Compound  Space group  Case  Method  Remark  Result  experiment
ZrMoGeSi<sub>3</sub>  Amm2  -  PET-MAD-S 1.6 (machine-learned potential)  without LO-TO splitting  highest phonon wavenumber at q = 0 (without LO–TO splitting) 324 cm-1  -
ordered Ga<sub>0.5</sub>Al<sub>0.5</sub>Sb  P3m1  uniaxially strained by -1.5% along [11-20]  GGA-PBEsol  doubtful: the gap is so narrow that the bands may be inverted  hole conductivity effective mass (directional harmonic mean) 0.079 m₀  -
CuGa<sub>2</sub>Al<sub>3</sub>O<sub>8</sub>  P1  -  r²SCAN  doubtful: it includes the strain energy of another functional's geometry  enthalpy of formation -2.44 eV/atom  -
A-type lanthanum(III) oxide  -  (0001) biaxial strain, ε = +1.5%  GGA-PBEsol  -  average volume per atom 16.1 Å^3/atom  unstrained La2O3 (Ia-3): volume 18.62 Å³/atom (diffraction)